Simulation summary

1. Mg$_{2}$PbGeAs$_{4}$ (space group I$\bar{4}$): DFT (r2SCAN) lowest zone-centre optic mode frequency (negative when imaginary) 60.03 1/cm
2. Mg$_{2}$Zn$_{4}$Se$_{3}$S$_{2}$Te (space group P1): DFT (LDA) ΔE$_{f}$ -0.87 eV atom⁻¹
3. NiCu$_{2}$Sn$_{2}$ (space group P$\bar{6}$m2): PET-OMat-S (machine-learned potential) (remark: without LO-TO splitting) highest optical phonon frequency at Γ 234 1/cm
4. Rh2O3(II)-type diindium trioxide: optB86b-vdW theoretical band gap 1.00 eV [measured: In2O3 (Ia-3): band gap 2.95 eV (ceramic, diffuse reflectance)]
5. VRuPt2 (space group P4/mmm): AM05 mean density of states in a window of roughly ±0.4 eV centred on E$_{F}$ 1.023 states/eV per atom, spin polarization P close to the Fermi level 18.30 %, largest local magnetic moment (spin contribution) 0.382 μB
6. pyrite-type platinic oxide: PET-MAD-S 1.6 (machine-learned potential) volume 9.9 Å³/atom
7. Ca$_{3}$AlO (space group Pm$\bar{3}$m): LAK mean density of states in a window of roughly ±0.4 eV centred on E$_{F}$ 0.495 states/eV per atom
8. NbMo$_{4}$Pt$_{2}$Al (space group P$\bar{4}$m2): DFT (r2SCAN) ΔE$_{f}$ -0.25 eV atom⁻¹
9. Sr$_{4}$OSe$_{3}$ (space group Pmmm): DFT (PBEsol) (remark: doubtful) electron band mass 0.45 m0
10. Fe$_{8}$Co$_{3}$Ni (space group C2/m): DFT (PBEsol) bulk modulus B$_{0}$ 213 GPa
11. BaSrPb$_{4}$Te$_{6}$ (space group C2/m): DFT (PBEsol) ΔE$_{f}$ -0.82 eV atom⁻¹
12. KBaBiI$_{6}$ (space group P312): DFT (r2SCAN) ΔE$_{f}$ -1.44 eV atom⁻¹
13. Ta2NbN3 (space group P-62c): DFT (PBEsol) mean density of states in a window of roughly ±0.4 eV centred on E$_{F}$ 0.116 states/eV per atom, G$_{VRH}$ 190.5 GPa, Hill-averaged Young's modulus 476.8 GPa, stiffness matrix element C11 545.5 GPa, stiffness matrix element C12 221.5 GPa, stiffness matrix element C13 164.4 GPa
14. rock-salt germanium(II) sulfide (space group Fm$\bar{3}$m): LAK volume 21.0 Å³/atom [measured: GeS (Pnma): volume 20.48 Å³/atom (diffraction)]
15. Ba$_{3}$Lu$_{2}$O$_{7}$ (space group I4/mmm), at 6 GPa: r2SCAN+SOC volume 15.8 Å³/atom
16. Cu2InAlS4 (space group I-42m), on the lattice of Cu2GaAlS4: DFT (PBEsol) (remark: without LO-TO splitting) highest optical phonon frequency at Γ 496 1/cm